Simulation summary

| Crystal | Symmetry | Case | Method | Remark | Result | experiment |
|---|---|---|---|---|---|---|
| SnCSi$_6$ | No. 111 | -1.5% isotropic strain within the (001) plane | SevenNet-l3i5 (machine-learned potential) | - | atomic volume 18.8 Å³/atom | - |
| NaFeBr4 | P4/mmm | - | PBEsol | - | atomic volume 33.2 Å³/atom | - |
| rock-salt CaS | No. 225 | -0.75% isotropic strain within the (001) plane | PBE+D3 | - | atomic volume 22.6 Å³/atom | unstrained CaS (Fm-3m): volume = 23.03 Å³/atom (diffraction) |
| GaAl$_4$P$_5$ | No. 44 | ε_[010] = +1%, uniaxial | LAK | - | harmonic average of the effective mass of holes over crystal directions 0.362 m₀ | - |
| SnSi2O6 | C2 | -1.5% uniaxial strain along [100], other dimensions held | PBE0@PBE | - | calculated minimum direct energy gap 6.057 eV | - |
| YScInN3 | Imm2 | - | LDA (VWN) | - | calculated bandgap 1.09 eV | - |
| Zr2HfSnTe8 | P2/m | - | PBE | doubtful | a 7.032 Å; c lattice constant 7.043 Å | - |
| RhCoAl2 | P4/mmm | - | r²SCAN | - | near-Fermi-level density of states (DOS, window half-width ≈ 0.2 eV) 0.260 states/eV per atom; mean carrier speed at the Fermi energy 4.865 10⁵ m/s; DOS spin polarization near E$_F$ 49.95 %; maximum spin magnetic moment on a single atom 0.582 μB | - |